Simulation summary

Task: estimate the r²SCAN result for a Ga-for-Sn substitution (GaSn) (site 2 of 2) in Ag5InSn2 (Pmm2, #25) (doped with 12.5% gallium).
Answer: average DOS within approximately ±0.4 eV of the Fermi level 0.279 states/eV per atom

Q: What does GGA-PBE give for Zr3TiN2 (Amm2)?
A: The unit-cell edge length a is 3.241 Å, the unit cell dimension b is 7.678 Å and the c is 7.350 Å.

Task: estimate the GGA-PBE result for a neutral In-on-Sc antisite (site 1 of 4) in YSc4InN6 (C2) (36-atom cell, from the pure elements).
Answer: defect formation energy 4.6 eV

Q: What does GGA-PBE give for epsilon-TiH2 (I4/mmm, #139)?
A: The unit-cell edge length a is 3.202 Å, the c is 4.201 Å, the ρ is 3.847 g/cc, the mean nearest-neighbour (NN) spacing is 1.915 Å and the min. internuclear distance is 1.915 Å.
Experiment gives it a = 3.193, c = 4.267 Å (diffraction) and a density of 3.9 g/cm³ (tetragonal).

Q: What does B3LYP give for neutral Zn on the Mg site (ZnMg) in MgZn2O3 (P63mc, #186) (48-site supercell)?
A: The calculated max. energy gap near EF is 3.466 eV and the calculated energy gap between occupied and unoccupied states is 3.466 eV.
Measurements on MgZn2O3 (alloy, P63mc) find a band gap of 3.99 eV (film, optical transmission).

Task: estimate the rev-vdW-DF2 result for W3MoS4Se4 (Pmm2, #25).
Answer: calculated max. energy gap near EF 0.715 eV and calculated energy gap between occupied and unoccupied states 0.715 eV

Q: What does GGA-PBEsol give for a film, in (001) orientation, of Zr2Ag (thickness of about 12 Å, with substitution of the outermost Zr by Ti)?
A: The net magnetization is 0.6 μB/atom.

Q: What does r²SCAN give for the (110) surface of TiGeSi (C2/c, #15) (film 7.6 angstroms in thickness)?
A: The average DOS within approximately ±0.2 eV of the Fermi level is 0.550 states/eV per atom.

Q: What does rVV10 give for MoPtTe4 (P-6m2, #187)?
A: The average DOS within approximately ±0.4 eV of the Fermi level is 0.490 states/eV per atom.

Task: estimate the GGA-PBEsol result for a neutral Hg monovacancy (VHg) (site 2 of 3) in Mg3CdHg5Zn3S12 (P31m, #157) (24-site supercell).
Answer: average outward relaxation of the first-neighbor shell around the defect -0.178 Å and maximum host-atom displacement 0.256 Å

Task: estimate the LDA result for the (010) surface of MgCdZn2O4 (Amm2, #38) (film 11.8 angstroms in thickness).
Answer: calculated band-gap energy 0.0 eV

Q: What does GGA-PBE give for the (11-20) surface of InGaNAs (R3m, #160) (film 7.6 angstroms in thickness)?
A: The surface energy is 0.5 J/m².

Q: What does GGA-PBEsol give for the (001) surface of Co2AlBi (P21, #4) (film 10.0 angstroms in thickness) (remark: doubtful: it includes the strain energy of another functional's geometry)?
A: The surface energy is 1.1 J/m².

Q: What does GGA-PBEsol give for CsAg2Cl2Br (P21/m, #11)?
A: The me* is 0.45 m_0.

Task: estimate the GGA-PBEsol result for the (10-10) surface of LuF3 (P-3m1, #164) (film 13.4 angstroms in thickness).
Answer: calculated band-gap energy 6.6 eV

Q: What does PW91 give for the (001) surface of β-SbO2 (C2/c, #15) (film 11.8 angstroms in thickness) (remark: doubtful: it includes the strain energy of another functional's geometry)?
A: The surface energy is 1.3 J/m².

Task: estimate the MACE-MPA-0 (machine-learned potential) result for Li2TaSbO6 (R-3, #148).
Answer: min. optical phonon freq. at Γ (imag. as negative) -73.91 cm^-1

Task: estimate the PBE+D3 result for a Ga-for-Pb substitution (GaPb) (site 1 of 5) in Zn3Pb5O8 (P4mm, #99) (1/10 substitution) (remark: doubtful).
Answer: total spin moment ms of the cell 0.376 μB and largest local spin magnetic moment μ_spin 0.079 μB

Task: estimate the revPBE result for La2InGaO6 (R-3).
Answer: formation energy per atom -2.5 eV atom⁻¹

Q: What does GGA-PBE give for the (010) surface of Al4As3Sb (Cm, #8) (film 6.2 angstroms in thickness)?
A: The ionisation energy is 5.2 eV.

Task: estimate the r²SCAN result for Au3Cu5Sn8 (P2/m, #10).
Answer: average DOS within approximately ±0.4 eV of the Fermi level 0.329 states/eV per atom

Q: What does PET-OMat-S+D3(BJ) (machine-learned potential) give for a sheet of Ge5SiP6 (Cm) (1 layer)?
A: The cleavage energy is 0.4 J/m².

Task: estimate the r²SCAN result for the (110) surface of B2 CoAl (Pm-3m) (10.0 Å film).
Answer: calculated band-gap energy 0.0 eV
When bulk CoAl (Pm-3m) is measured, the band gap is 0 eV (metallic, no gap).

Q: What does r²SCAN give for a two-dimensional crystal of Ge5SiAsP5 (remark: doubtful)?
A: The ionisation energy is 6.0 eV.

Task: estimate the PBE+D3(BJ) result for a two-dimensional crystal of MoPI (P63mc, #186) (number of layers: 2).
Answer: mean nearest-neighbour (NN) spacing 2.553 Å, out-of-plane distance between the outermost atoms 9.709 Å and mean layer spacing 6.220 Å

Task: estimate the GGA-PBE result for a neutral Ni monovacancy (VNi) in LaNi2P2 (I4/mmm, #139) (25-site supercell).
Answer: average outward relaxation of the first-neighbor shell around the defect 0.019 Å and maximum host-atom displacement 0.073 Å

Q: What does GGA-PBE give for Ti2V2Mn2FeCo (P4mm, #99)?
A: The net magnetization is 0.1 μB/atom.

Task: estimate the GGA-PBEsol result for a Si-for-Ga substitution (SiGa) in CuAu-I ordered InGaAs2 (P-4m2, #115) (1/8 substitution).
Answer: unit-cell edge length a 4.160 Å, c 5.906 Å, average distance from the dopant site to its 4 nearest neighbors 2.423 Å and lattice volume change on a per-atom basis 0.289 %

Task: estimate the GGA-PBE result for Pb3SnTe3S (P4/mmm, #123) (remark: doubtful: the cell and its end members may not have kept one structure).
Answer: excess enthalpy over a mechanical mixture of P4/mmm Pb3SnS4 and P4/mmm Pb3SnTe4 58.09 meV atom⁻¹

Q: What does vdW-DF-C09 give for Sn2Si3C2Ge3 (R3m) (remark: doubtful: it includes the strain energy of another functional's geometry)?
A: The formation energy per atom is 0.5 eV atom⁻¹.

Q: What does GGA-PBEsol give for a neutral N monovacancy (VN) in Hf2CN (P4/mmm, #123) (32-site supercell)?
A: The average DOS within approximately ±0.4 eV of the Fermi level is 0.225 states/eV per atom.

Q: What does GGA-PBE give for a Zn-for-Au substitution (ZnAu) in NaAuF4 (I4/mcm, #140) (1/4 substitution)?
A: The total spin moment ms of the cell is 0.984 μB and the largest local spin magnetic moment μ_spin is 0.198 μB.